Simulation summary

[HSE06+D3(BJ)] C12H12N2Te2 in P-1, No. 2, at 2 GPa: average volume per atom = 9.9 Å^3/atom [experimental value: C12H12N2Te2 (P-1) at ambient pressure: volume 11.63 Å³/atom (93 K, diffraction)]
[DFT (PBEsol)] Al6C3N2 in R-3m, No. 166, at 12 GPa: average volume per atom = 10.5 Å^3/atom [experimental value: Al6C3N2 (R-3m) at ambient pressure: volume 11.08 Å³/atom (diffraction)]
[EAM (force field)] Pt7Co2 in P-31m, No. 162: average volume per atom = 14.1 Å^3/atom
[DFT (r2SCAN)] RuGaC in P21/m: average volume per atom = 12.5 Å^3/atom
[DFT (PBEsol)] Nb4Mo2Co7 in R3m: average volume per atom = 12.9 Å^3/atom
[PET-OMat-S (machine-learned potential)] YRh2P2 in P4/nmm, +1% uniaxial strain along [001]: average volume per atom = 16.1 Å^3/atom
[DFT (PBEsol)] Pt2PuSi2 in P4/nmm, No. 129 (remark: not the ground state): average volume per atom = 17.1 Å^3/atom
[DFT (PBEsol)] In2C3N6 in C2/m, No. 12: average volume per atom = 11.5 Å^3/atom
[r2SCAN+D3(BJ)] C14H18Ag2Cl4As2 in C2/m, No. 12: average volume per atom = 12.0 Å^3/atom
[hybrid DFT (HSE06)] NbPdSi in Pnma, +1.2% biaxial strain in the (010) plane: average volume per atom = 15.1 Å^3/atom
[rVV10] C5H4N2Se2 in P2_1/m, No. 11, at 0.5 GPa: average volume per atom = 11.7 Å^3/atom
[HSE06+D3] Sr2TeBr2 in R-3m, No. 166: average volume per atom = 37.7 Å^3/atom
[DFT (PBEsol)] silver aluminum selenide (AgAlSe2) in Ama2, No. 40: average volume per atom = 24.3 Å^3/atom [experimental value: AgAlSe2 (I-42d): volume 23.83 Å³/atom (diffraction)]
[SOGGA] HfAg2Rb2Te4 in C2/m, No. 12, +1% biaxial strain in the (001) plane: average volume per atom = 30.4 Å^3/atom
[DFT (PBEsol)] potassium aluminate (KAlO2) in P6_3/mmc, No. 194: average volume per atom = 11.1 Å^3/atom [experimental value: KAlO2 (Pbca): volume 14.35 Å³/atom (diffraction)]
[DFT (r2SCAN)] Bi2Te3O10 in C2/c: average volume per atom = 16.3 Å^3/atom
[DFT (PBEsol)] InHg2AgSc4 in R-3m, No. 166: average volume per atom = 20.7 Å^3/atom
[hybrid DFT (HSE06)] CdCa3O4 in Pmmm, No. 47: average volume per atom = 13.7 Å^3/atom
[hybrid DFT (HSE06)] YbLaSe2S in Cmc2_1, No. 36: average volume per atom = 25.7 Å^3/atom
[hybrid DFT (HSE06)] Sr2PtCu in P63/mmc, -3% biaxial strain in the (0001) plane: average volume per atom = 31.4 Å^3/atom
[DFT (r2SCAN)] Zn4Sr3Si2 in C2/m, No. 12: average volume per atom = 24.2 Å^3/atom
[HSEsol] GaCo6Cu5 in Cmmm, No. 65 (remark: doubtful: it relaxed to a cell whose proportions differ from the given one's by over 8%): average volume per atom = 11.7 Å^3/atom
[DFT (LDA)] ScRb2SbTe4 in P2/m, No. 10: average volume per atom = 33.2 Å^3/atom
[PET-OMat-S (machine-learned potential)] NaCl-type neptunium monosulfide: average volume per atom = 20.8 Å^3/atom